VMoP2 (P63/mmc, No. 194) / DFT (LDA) / energy of formation: -0.87 eV/atom
C34H20F4O2 (P-1, No. 2) / r2SCAN+D3(BJ) (remark: without LO-TO splitting) / top optical phonon: 3240 cm-1
Ba3Cd4Ge2 (C2/m) / PET-MAD-S 1.6 (machine-learned potential) / bulk modulus: 34 GPa
Sr2Cu2O5 (Pbam), +2.4% uniaxial strain along [100] / DFT (r2SCAN) / lattice constant a: 5.610 Å / lattice constant b: 10.82 Å / lattice constant c: 3.681 Å / density: 5.684 g/cm³ / mean distance to the nearest neighbour: 2.021 Å / shortest distance from Cu to its first shell of neighbours: 1.848 Å; vs observed: Sr2Cu2O5 (Pbam): a = 5.424, b = 10.837, c = 3.731 Å (powder X-ray diffraction, on the paper's own axes)
AgMnSnSe4 (Imma) / MVS / net moment: 0.55 μB/atom
NpPt2Ge2 (I4/mmm, No. 139) / MACE-MPA-0 (machine-learned potential) (remark: not the ground state; without LO-TO splitting) / top optical phonon: 251 cm-1
C16H4Br4N4 (P-1, No. 2), +2.4% biaxial strain in the (100) plane / HSEsol / mean electron mass: 3.37 m_e
Rb2NiPbO4 (P2/m, No. 10) / DFT (r2SCAN) / mean distance from the Rb site to its 6 nearest neighbours: 2.817 Å
Cr2TiVN4 (Cm, No. 8) / PBEsol+DMFT / largest lasting moment of a d shell in the paramagnet: 2.558 μB / largest instantaneous moment of a d shell: 2.854 μB
CdAl2O4 (Imma, No. 74), on the lattice of CdFe2O4 / DFT (PBEsol) / calculated band gap: 1.66 eV
Tl2O (R-3m) / HSE06+D3(BJ) / calculated band gap: 1.04 eV
GeSe2 (P41212, No. 92) / DFT (PBEsol) / mean electron mass: 0.56 m_e
Ba2TlPCl2 (P-6m2, No. 187), -1.5% uniaxial strain along [1-100] / GLLB-SC / calculated smallest direct gap: 1.986 eV
Mg6TiSe8 (Fm-3m) / PBEsol+U / elastic constant C44: 34.48 GPa / Poisson's ratio (Hill average): 0.230 / longitudinal speed of sound in a polycrystal: 4.930 km/s / transverse speed of sound in a polycrystal: 2.919 km/s / elastic Debye temperature: 347.4 K
BaSr2CaSb2O (I4mm, No. 107) / MACE-MPA-0 (machine-learned potential) / shear modulus (Hill average): 21.92 GPa / Young's modulus (Hill average): 54.39 GPa / elastic constant C11: 72.31 GPa / elastic constant C12: 21.83 GPa / elastic constant C13: 20.22 GPa / elastic constant C33: 50.17 GPa
Mn2Pd3Al (P4mm, No. 99), no spin / WC (remark: doubtful: it includes the strain energy of another functional's geometry) / energy relative to the ferromagnetic start: 618.8 meV per Mn atom